DFT results

According to PBEsol, rhombohedral Ga2 In2 N3 Sb1 in No. 160 (pressurized to 8 GPa) has an atomic volume of 15.9 A^3/atom.

According to HSE06, rhombohedral Al5 N1 P4 in No. 160 has an atomic volume of 18.4 A^3/atom.

According to r2SCAN, chalcopyrite CuInS₂ in No. 122 (+1.5% (001) biaxial strain) has an atomic volume of 21.4 A^3/atom. When unstrained CuInS2 (I-42d) is measured, the volume is 21.04 Å³/atom (diffraction).

According to r2SCAN, Cu2HgZrSe2Te2 in Fmm2 has an atomic volume of 27.3 A^3/atom.